PET-OMat-S (machine-learned potential) run on tetragonal Rh2YP2 (space group P4/nmm, #129), uniaxially strained by +2% along [001] finished: volume = 16.1 Å³/atom
MACE-MPA-0 (machine-learned potential) run on Co2FePtNi2 (space group P4mm) finished: volume = 12.1 Å³/atom
rev-vdW-DF2 run on trigonal MoNb2S2Se4 (space group P3m1, #156) finished: volume = 21.1 Å³/atom
r2SCAN meta-GGA run on rhombohedral MgPbS2 (space group R-3m, #166), at 1.5 GPa finished: volume = 21.5 Å³/atom
DFT (PBEsol) run on ZrNiGe2 (space group P4/nmm) finished: volume = 15.8 Å³/atom
r2SCAN meta-GGA run on orthorhombic silver antimony sulfide (space group Pnma, #62), -0.5% biaxial strain parallel to (010) finished: volume = 23.7 Å³/atom [experimental value: unstrained AgSbS2 (C2/c): volume 23.17 Å³/atom (diffraction)]
DFT (PBEsol) run on tetragonal Ti2CuSb3 (space group P-4m2, #115) finished: volume = 19.1 Å³/atom [experimental value: volume 22.18 Å³/atom (diffraction)]
HSE06+D3 run on SnF4 (space group C2/c), at 4 GPa finished: volume = 10.9 Å³/atom [experimental value: SnF4 (I4/mmm) at ambient pressure: volume 13.01 Å³/atom (diffraction)]
SevenNet-0 (machine-learned potential) run on BaCe4Y4 (space group I4/mmm) (remark: doubtful: it relaxed to a cell whose proportions differ from the given one's by over 8%) finished: volume = 33.5 Å³/atom
MACE-MPA-0 (machine-learned potential) run on monoclinic Ge6Se5Te (space group C2/m, #12), -2% biaxial strain parallel to (010) finished: volume = 23.1 Å³/atom
PET-OMat-S (machine-learned potential) run on orthorhombic CoMo5Ti2 (space group Pmmm, #47), uniaxially strained by +1% along [100] finished: volume = 15.2 Å³/atom
HSE06 hybrid DFT run on tetragonal AlZnPd2Sr (space group I-4m2, #119) finished: volume = 20.3 Å³/atom